Simulation summary

At the r2SCAN level, BaSrZrTiO₆ [F4̄3m, #216] (-1% biaxial strain in the (001) plane) shows a volume per atom of 13 Å³/atom.
At the PBE level, EuSnNP [P3m1, #156] shows a volume per atom of 23 Å³/atom.
Measurements on unstrained Co2P (Pnma) find a volume of 10.92 Å³/atom (diffraction). At the PBEsol level, orthorhombic dicobalt phosphide (+1.2% biaxial strain in the (100) plane) shows a volume per atom of 10 Å³/atom.
At the PET-OMat-S (machine-learned potential) level, the silver indium telluride AgIn₅Te₈ [C2, #5] (at 3 GPa) shows a volume per atom of 33 Å³/atom.
At the PBEsol level, InGaAsP [I2₁2₁2₁, #24] shows a volume per atom of 24 Å³/atom.
At the MACE-MPA-0 (machine-learned potential) level, Cu2ScAlO4 [P-3m1] shows a volume per atom of 12 Å³/atom.
According to PBE+D3(BJ), AsSb3Se3Te3 [Cm] has a volume per atom of 28 Å³/atom.
Measurements on LaNbO4 (C2/c) find a volume of 13.85 Å³/atom (diffraction). At the PBE level, LaNbO4 [P-4m2] shows a volume per atom of 13 Å³/atom.
At the PBEsol level, the palladium nickel silicide PdNiSi [P3m1, #156] (+1.5% uniaxial strain along [1-100]) shows a volume per atom of 13 Å³/atom.
In the lab, unstrained Ca (Fm-3m) shows a volume of 43.63 Å³/atom (299 K, diffraction). At the RPBE level, α-calcium (-2% uniaxial strain along [001]) shows a volume per atom of 44 Å³/atom.
Measurements on unstrained HfNiSn (F-43m) find a volume of 18.77 Å³/atom (diffraction). According to PET-MAD-S 1.6 (machine-learned potential), half-Heusler hafnium nickel tin [F4̄3m, #216] (-3% uniaxial strain along [111]) has a volume per atom of 18 Å³/atom.
According to PBE+D3(BJ), InBN₂ [R3, #146] (at 5 GPa) has a volume per atom of 12 Å³/atom.
In the lab, SnI4 (Pa-3) shows a volume of 46.07 Å³/atom (diffraction). At the r2SCAN+D3(BJ) level, tin tetraiodide [P4̄3m, #215] shows a volume per atom of 47 Å³/atom.
According to rigid-ion Morse (force field), GeSiO4 [Pmn21] has a volume per atom of 9 Å³/atom.
At the SevenNet-0 (machine-learned potential) level, the strontium calcium silicide Sr₃CaSi₈ [R32, #155] shows a volume per atom of 23 Å³/atom.
At the PET-OMat-S (machine-learned potential) level, intermetallic Ta₂WCo₉ [R3m, #160] (+1.5% uniaxial strain along [11-20]) shows a volume per atom of 12 Å³/atom.
Experimentally, SiO2 (P3221) at ambient pressure has a volume of 12.54 Å³/atom (diffraction). At the rigid-ion Morse (force field) level, silicon dioxide [P3₁21, #152] (at 9 GPa) shows a volume per atom of 11 Å³/atom.
Experiment gives Ag (P63/mmc) a volume of 18.04 Å³/atom (diffraction). According to optB88-vdW, 4H-elemental silver [P6₃/mmc, #194] has a volume per atom of 18 Å³/atom.
According to GFN1-xTB (tight binding), Pb₆SSe₂Te₃ [C2/m, #12] (+2.4% biaxial strain in the (001) plane) has a volume per atom of 28 Å³/atom.
Experiment gives unstrained MgCl2 (R-3m) a volume of 21.88 Å³/atom (diffraction). According to PBE+D3(BJ), alpha-magnesium dichloride [R3̄m, #166] (+1.2% biaxial strain in the (0001) plane) has a volume per atom of 22 Å³/atom.
At the PBEsol level, Sn₂CN₄ [Aea2, #41] shows a volume per atom of 19 Å³/atom.
According to PET-OMat-S (machine-learned potential), CoNiGeSi [Pmn21] (-2.4% biaxial strain in the (001) plane) has a volume per atom of 12 Å³/atom.
According to PET-OMAD-S (machine-learned potential), AgCuAs₂S₂ [Pmc2₁, #26] (+1.6% uniaxial strain along [100]) has a volume per atom of 21 Å³/atom.
Experiment gives unstrained AgO (C2/c) a volume of 13.33 Å³/atom (diffraction). At the LDA level, AgO [P42/mmc] (+0.75% biaxial strain in the (001) plane) shows a volume per atom of 14 Å³/atom.
According to PBEsol, PdTeSe [P2₁/c, #14] (+1.6% uniaxial strain along [001]) (remark: doubtful: this method may have relaxed the cell to another structure than the given one) has a volume per atom of 22 Å³/atom.
In experiments on ZrSiO4 (I41/amd), the volume is 10.99 Å³/atom (diffraction). According to PBEsol, zirconium orthosilicate [F4̄3m, #216] has a volume per atom of 23 Å³/atom.
According to MACE-MPA-0 (machine-learned potential), the bismuth scandium titanium oxide Bi₂ScTiO₆ [I4/m, #87] has a volume per atom of 13 Å³/atom.
At the PBE level, SiGe [P2/c, #13] (+1.5% biaxial strain in the (001) plane) shows a volume per atom of 18 Å³/atom.
When LiGaO2 (Pna21) is measured, the volume is 10.75 Å³/atom (diffraction). According to PBEsol, lithium gallium oxide [Fd3̄m, #227] has a volume per atom of 9 Å³/atom.
At the WC level, CdHgZn3S5 [R3m] (-0.8% biaxial strain in the (0001) plane) shows a volume per atom of 22 Å³/atom.
At the GFN1-xTB (tight binding) level, W2SSe3 [C2/m] shows a volume per atom of 18 Å³/atom.
Measurements on KMgF3 (Pm-3m) find a volume of 12.67 Å³/atom (diffraction). At the PBEsol level, parascandolaite (potassium magnesium trifluoride) shows a volume per atom of 13 Å³/atom.